Simulation summary

Compound	Space group	System	Method	Result	measured
BiInBr6	C2	-	r²SCAN+rVV10	electrons per atom (filled shells, Bi 6s) 2.0; band centre from the valence band top (filled shells, Bi 6s) -9.22 eV; electrons per atom (filled shells, Bi 6p) 2.0; electrons per atom (filled shells, In 5s) 0.9; band centre from the valence band top (filled shells, In 5s) -5.78 eV; electrons per atom (filled shells, In 5p) 1.5	-
La5ZnSe4	I4/m	-	r²SCAN+rVV10	mean Bader basin volume (La) 24.1 Å³; mean Bader basin volume (Zn) 33.6 Å³; mean Bader basin volume (Se) 32.8 Å³	-
KAg2YBr6	R3	-	r²SCAN+rVV10	hole mass (in the ab plane) 1.7 m_e; hole mass (along c) 0.95 m_e	-
BaN4	P-1	-	r2SCAN meta-GGA	elastic constant (C44) 20.6 GPa; elastic constant (C55) 39.7 GPa; elastic constant (C66) 9.8 GPa; elastic constant (C14) -0.6 GPa; elastic constant (C15) -10.9 GPa; elastic constant (C16) 1.6 GPa	-
Rb2Pd4U6Se17	P4/mnc	-	r²SCAN+rVV10	magnetisation 0.18 T	-
Ba2(HF)3(AsF6)(BF4)2F	P63/mmc	-	r2SCAN meta-GGA	electrons per atom (filled shells, As 4p) 0.9; band centre from the valence band top (filled shells, As 4p) -5.02 eV; electrons per atom (filled shells, H 1s) 0.3; band centre from the valence band top (filled shells, H 1s) -5.24 eV; electrons per atom (filled shells, F 2p) 5.6; band centre from the valence band top (filled shells, F 2p) -1.88 eV	-
Pd3GeBi2	Cmc21	-	r2SCAN meta-GGA	plasma frequency 3.46 eV; rms Fermi velocity 5.51 ×10⁵ m/s; resistivity times mean free path 25.0 ×10⁻¹⁶ Ω m²; lowest plasma frequency 2.68 eV; highest plasma frequency 3.84 eV; resistivity times mean free path along best axis 21.5 ×10⁻¹⁶ Ω m²	-
ScNbIr2Bi2	Pmn21	-	HSE06 hybrid DFT	calculated least direct gap 0.83 eV; calculated band gap with spin-orbit coupling 0.79 eV; calculated least direct gap with spin-orbit coupling 0.79 eV	-
CrVO4-type indium(III) phosphate	Cmcm	-	r2SCAN meta-GGA	shear modulus 57.9 GPa; Young's modulus 146 GPa; Poisson ratio 0.26; density 4.78 g/cm³; hydrostatic bulk modulus 94.2 GPa; universal anisotropy index 0.44	density = 4.9 g/cm³, bulk modulus = 97 GPa (powder, synchrotron XRD in a diamond anvil cell)
Ti6ON2	P-31m	-	r2SCAN meta-GGA	elastic constant (C11) 409 GPa; elastic constant (C12) 76.3 GPa; elastic constant (C13) 88.7 GPa; elastic constant (C33) 411 GPa; elastic constant (C44) 64.3 GPa; elastic constant (C15) 46.1 GPa	-
Rb2CoI5	I4mm	-	HSE06 hybrid DFT	sizes of the largest moments within atomic spheres (Co) 2.43 μB	-
Sc2Sn3	Fdd2	-	r2SCAN meta-GGA	states at the Fermi level 0.51 per eV per atom	-
K2CaTa2O7	I4/mmm	-	HSE06 hybrid DFT	calculated least direct gap 4.11 eV; calculated band gap with spin-orbit coupling 3.59 eV; calculated least direct gap with spin-orbit coupling 4.03 eV	-
TlSbSe2	P21/m	-	r2SCAN meta-GGA	r2SCAN gap without the coupling 0.83 eV	TlSbSe2 (monoclinic, P21): band gap = 0.82 eV (single crystal)
GdAuZn2	Cmcm	155Gd Mössbauer parameters	r2SCAN meta-GGA	isomer shift against a source in SmPd3 (Gd) 0.42 mm/s; quadrupole coupling (Gd) 3.81 mm/s; field gradient Vzz (Gd) 8.67 ×10²¹ V/m²; field gradient's asymmetry (Gd) 0.13	-
HfZrRhIr	F-43m	-	r2SCAN meta-GGA	states at Fermi level with spin-orbit coupling 0.85 per eV per atom; cohesive energy with spin-orbit coupling 6.71 eV/atom	-